Simulation summary

Task: estimate the r2SCAN result for Ta4Ru2NiAl9 (space group P4mm) (-1.5% biaxial strain in the (001) plane).
Answer: cell volume per atom 15.0 Å³ per atom

Task: estimate the LDA result for PdNiSi2 (space group P4mm).
Answer: electronic density of states near the Fermi level (within about 0.2 eV) 0.275 states/eV per atom and avg. Fermi velocity vF 6.463 10⁵ m/s

Task: estimate the HISS+SOC result for Mg2Ge2Sb3P (space group C2).
Answer: theoretical bandgap 1.30 eV

Experiment gives C5H6N2O5 (P-1) at ambient pressure a volume of 9.51 Å³/atom (298 K, diffraction).
Q: What does PET-OMAD-S+D3(BJ) (machine-learned potential) give for C5H6N2O5 (space group P-1) (pressure: 6 GPa)?
A: The cell volume per atom is 7.0 Å³ per atom.

Q: What does optPBE-vdW give for SnNb (space group R-3m)?
A: The ΔEf is 0.15 eV/atom.

Task: estimate the PBEsol result for Sr3Au6Zn3AlGa2 (space group F222) (-0.5% biaxial strain in the (010) plane).
Answer: electronic density of states near the Fermi level (within about 0.4 eV) 0.456 states/eV per atom, strain energy 0.158 meV atom⁻¹ and average in-plane normal stress (+ tensile, − compressive) -0.234 GPa

Q: What does vdW-DF-C09 give for Cu2BaO3 (space group Cmmm)?
A: The electronic density of states near the Fermi level (within about 0.2 eV) is 0.299 states/eV per atom.

Q: What does r2SCAN give for YMoN3 (space group Ama2) (remark: doubtful)?
A: The average electron effective mass is 0.69 m0.

Q: What does HSE06 give for AgAuSiSSe2 (space group P21)?
A: The ΔEf is -0.37 eV/atom.

Task: estimate the PET-OMat-S (machine-learned potential) result for MgSiBi2 (space group P4/mmm).
Answer: ΔEf 0.29 eV/atom

Q: What does SevenNet-l3i5 (machine-learned potential) give for Y2MnCu4As3 (space group P-4m2)?
A: The G_VRH is 28.68 GPa, the VRH Young's modulus is 78.24 GPa, the C11 is 135.2 GPa, the C12 is 68.51 GPa, the C13 is 77.42 GPa and the C33 is 149.1 GPa.

Task: estimate the rVV10 result for C6H4FNO (space group P2_1) (remark: doubtful).
Answer: hole effective mass (harmonic mean over directions) 2.289 m0

Q: What does PBEsol+SOC give for Cr4AgCdSe8 (space group F-43m)?
A: The total magnetic moment per atom is 0.79 μB per atom.

Experimentally, CrTe (P63/mmc) has a band gap of 0 eV (B8_1 (NiAs type), metallic, no gap).
Q: What does PBEsol+DMFT give for NiAs-type CrTe (space group P6_3/mmc)?
A: The theoretical bandgap is 0.00 eV.

Task: estimate the PBEsol result for Co2HfP2 (space group P-3m1).
Answer: cell volume per atom 13.5 Å³ per atom

Task: estimate the WC result for AgInTe2 (space group Amm2).
Answer: electronic density of states near the Fermi level (within about 0.4 eV) 0.232 states/eV per atom

Experiment gives CeCo2Si2 (I4/mmm) a volume of 15.34 Å³/atom (diffraction).
Q: What does SevenNet-0 (machine-learned potential) give for CeCo2Si2 (space group I4/mmm)?
A: The cell volume per atom is 15.2 Å³ per atom.

Task: estimate the MS1 result for SnGeSi4 (space group P-3m1).
Answer: cell volume per atom 22.7 Å³ per atom

Q: What does HISS+SOC give for Al5PdY (space group P4/mmm)?
A: The cell volume per atom is 18.1 Å³ per atom.

Q: What does PET-OMAD-S (machine-learned potential) give for Au2YMg (space group P6_3/mmc)?
A: The cell volume per atom is 20.5 Å³ per atom.

Q: What does PBEsol give for AlNiFeTi (space group F-43m)?
A: The ΔEf is -0.56 eV/atom.

Q: What does r2SCAN give for SnFeTl2Te4 (space group I-42m)?
A: The crystal density is 6.918 g/cm3, the average nearest-neighbour interatomic distance is 2.902 angstrom, the lattice parameter a is 8.609 angstrom, the c is 7.084 angstrom and the mean bond length between the Fe site and its 4 nearest neighbours is 2.667 angstrom.

Q: What does rev-vdW-DF2 give for Sn2ZrSe6 (space group P-3m1)?
A: The average electron effective mass is 0.42 m0.

Task: estimate the HSE06 result for Ru3Zr3Si2Ge (space group P-62m) (P-62m chemical order, 42% hetero-pairs) (remark: doubtful: it includes the strain energy of another functional's geometry).
Answer: ΔEf -1.06 eV/atom